DFT results

monoclinic CoLi<sub>2</sub>GeO<sub>4</sub> (P2/m), uniaxially strained by +2% along [010], zero transverse strain by PBE → magnetic moment 0.38 μB/atom
PtMoTe4 (P-6m2) by rev-vdW-DF2 → formation energy -0.13 eV/atom
rhombohedral ordered Hg<sub>0.5</sub>Zn<sub>0.5</sub>Te (R3m), [1-100], [0001] shear strain component = +3% by rev-vdW-DF2 → energy relative to the unstrained cell 1.110 meV/atom, shear stress 0.368 GPa
rhombohedral Sb (R-3m), -0.75% strain applied along the [1-100] axis by WC (remark: doubtful) → density of states within about 0.2 eV of the Fermi level 0.071 states/eV per atom
orthorhombic intermetallic TiV (Cmmm) by PBE → density 5.410 g/cm³, mean distance to the nearest neighbour 2.698 Å, lattice constant a 3.119 Å, lattice constant b 4.403 Å, lattice constant c 4.416 Å, shortest distance from V to another atom 2.698 Å
Cs2LiYCl6 (P4/mmm), P4/mmm order with 67% unlike pairs by r²SCAN+SOC (remark: doubtful: it includes the strain energy of another functional's geometry) → energy relative to the Fm-3m order 43.54 meV/atom
tetragonal ordered Ga<sub>0.8</sub>Al<sub>0.2</sub>Sb (I-4) by PBE → volume 30.0 Å³/atom
hexagonal HgCaOS (P6<sub>3</sub>mc), (0001) biaxial strain, ε = +1.6% by GW (G0W0@PBE) → calculated band gap 1.56 eV
trigonal Zn<sub>2</sub>Cd<sub>2</sub>S<sub>3</sub>Se (P3m1), +1.5% strain applied along the [0001] axis by MACE-MPA-0 (machine-learned potential) → energy relative to the unstrained cell 1.427 meV/atom, uniaxial stress, positive in tension 1.274 GPa
tetragonal scandium iridium silicide ScIrSi<sub>3</sub> (I4mm), +1.5% strain applied along the [110] axis by r²SCAN+rVV10 → density of states within about 0.2 eV of the Fermi level 0.282 states/eV per atom
Pb2MgS2Se (P-3m1), +3% biaxial strain in the (0001) plane by PBE → energy relative to the unstrained cell 11.53 meV/atom, mean in-plane stress, positive in tension 2.430 GPa
monoclinic ordered SnS<sub>1.25</sub>Se<sub>0.75</sub> (Cm) by PBE+D3(BJ) → calculated smallest direct gap 0.863 eV [observed: SnS1.25Se0.75 (alloy, P-3m1): optical gap = 1.71 eV (300 K, piezoreflectance)]
sellaite (MgF<sub>2</sub>), (001) biaxial strain, ε = +1% by PBE+D3(BJ) → energy relative to the unstrained cell 0.858 meV/atom, mean in-plane stress, positive in tension 1.780 GPa
trigonal Se by PET-OMat-S (machine-learned potential) → bulk modulus 8 GPa [observed: bulk modulus = 9.097 GPa]
orthorhombic zirconium molybdenum iridium silicide ZrMoIr<sub>2</sub>Si<sub>2</sub> (Pmc2<sub>1</sub>), 2 GPa by PBE → volume 15.2 Å³/atom
orthorhombic ordered Zr<sub>0.25</sub>Hf<sub>0.75</sub>O<sub>2</sub> (C222), (010) biaxial strain, ε = +1% by PBEsol → lattice constant a 5.684 Å, lattice constant b 10.38 Å, lattice constant c 5.685 Å, density 7.471 g/cm³, mean distance to the nearest neighbour 2.063 Å, shortest distance from O to its first shell of neighbours 2.059 Å
orthorhombic lead zirconium tin oxide Pb<sub>2</sub>ZrSnO<sub>6</sub> (Pmm2), +1.5% strain applied along the [100] axis by PBE → electron effective mass 0.36 m_e
tetragonal barium lead tin oxide BaPbSn<sub>2</sub>O<sub>6</sub> (P4/mmm) by PBEsol → electron effective mass 0.22 m_e
CsCl-type MnHg by RPBE → volume 18.5 Å³/atom [observed: volume = 18.21 Å³/atom (diffraction)]
rhombohedral GaInPAs (R3m), (0001) biaxial strain, ε = +1.5% by GW (G0W0@PBEsol) (remark: doubtful: the gap is so narrow that the bands may be crossed or inverted) → calculated smallest direct gap 0.083 eV
rhombohedral intermetallic ScNbCo<sub>2</sub>Bi<sub>2</sub> (R3m) by PET-OMat-S (machine-learned potential) → lowest optical phonon at the zone centre (negative if imaginary) 92.93 cm⁻¹
monoclinic SnSi<sub>3</sub>C<sub>2</sub>Ge<sub>2</sub> (Cm) by PBEsol → volume 15.9 Å³/atom
tetragonal GeCuTe<sub>2</sub> (P4/mmm) by PBE (remark: doubtful) → density of states within about 0.2 eV of the Fermi level 0.562 states/eV per atom, mean Fermi velocity 5.577 10⁵ m/s
monoclinic cobalt platinum palladium silicide CoPt<sub>2</sub>PdSi<sub>4</sub> (Pm) by SevenNet-0 (machine-learned potential) → shear modulus (Hill average) 35.99 GPa, Young's modulus (Hill average) 100.2 GPa, Poisson's ratio (Hill average) 0.393, longitudinal speed of sound in a polycrystal 4.598 km/s, transverse speed of sound in a polycrystal 1.932 km/s, elastic Debye temperature 267.5 K
dolomite-type BaB<sub>2</sub>TiO<sub>6</sub>, +1% strain applied along the [0001] axis by r²SCAN0 → calculated smallest direct gap 5.429 eV
HfZrTi2N4 (R3m), +2% biaxial strain in the (0001) plane by PBE → lattice constant a 3.190 Å, lattice constant c 30.08 Å, density 7.917 g/cm³, mean distance to the nearest neighbour 2.211 Å, shortest distance from Zr to its first shell of neighbours 2.270 Å, longest distance from Zr to its first shell of neighbours 2.308 Å
monoclinic cobalt nickel silicide CoNi<sub>3</sub>Si<sub>8</sub> (C2/m), (010) biaxial strain, ε = +1.5% by PBE → density of states within about 0.4 eV of the Fermi level 0.236 states/eV per atom, energy relative to the unstrained cell 4.952 meV/atom, mean in-plane stress, positive in tension 3.826 GPa
monoclinic copper scandium chloride CuScCl<sub>4</sub> (P2/m) by optB88-vdW (remark: doubtful) → hole mass (harmonic mean over directions) 2.172 m_e
cubic intermetallic Cu<sub>5</sub>Co<sub>3</sub> (Im-3m) by PBEsol → density 9.345 g/cm³, mean distance to the nearest neighbour 2.425 Å, lattice constant a 5.601 Å, mean distance from the Cu site to its 8 nearest neighbours 2.425 Å
anatase-type ZrO<sub>2</sub>, -2.25% strain applied along the [001] axis by PBEsol (remark: without LO-TO splitting) → highest zone-center phonon 605 cm-1 [observed: unstrained ZrO2 (monoclinic, P21/c): highest zone-centre phonon = 753 cm⁻¹ (powder, Raman spectroscopy)]
Sc3W3Sb2 (Amm2), at 2 GPa by PBE → density of states within about 0.2 eV of the Fermi level 0.827 states/eV per atom
Cs2NaCl3 (P-3m1) by RPBE+D3 → calculated band gap 4.72 eV